Simulation summary

At the DFT (r2SCAN) level, a Mg₂MnN₄Sr(110) slab (space group Pmn2₁) (Sr termination above N) shows a surface relaxation Δz of the outer Sr atoms (relative to the slab center, outward positive) of 0.14 Å. Experiment gives Ta3N5 (orthorhombic, Cmcm) an ionisation energy of 6.2 eV (nanostructure, UPS). At the hybrid DFT (HSE06) level, the (001) surface of Ta3N5 (space group Cmcm) (ending in half a plane of TaN over N, from the bulk band edges) shows an E_vac − E_VBM of 5.9 eV. At the r²SCAN+rVV10 level, an Au₂BiSr₂(110) slab (space group Cmmm) (Sr termination above Au) shows a surface relaxation Δz of the outer Sr atoms (relative to the slab center, outward positive) of -0.32 Å. According to r²SCAN+U, a CoO₁₄S₂Te₂Y₂(001) slab (space group P1̄) (a half layer of Co termination above O, from the bulk band edges) has an E_vac − E_VBM of 6.0 eV.